DFT results

## tetragonal indium mononitride (InN) in P42/mnm
r²SCAN results
second-order elastic constant C44: 45.73 GPa
ν_H: 0.337
empirical Vickers hardness estimate: 7.164 GPa
polycrystalline longitudinal sound velocity: 5.434 km/s
polycrystalline transverse sound velocity: 2.693 km/s
Debye temperature from elastic constants: 354.6 K
measured: InN (P63mc): nanoindentation hardness = 8.8 GPa (295 K, nanoindentation on the basal faces), Debye temperature = 660 K (calorimetric, fit over narrow temperature range, heat capacity Debye fit)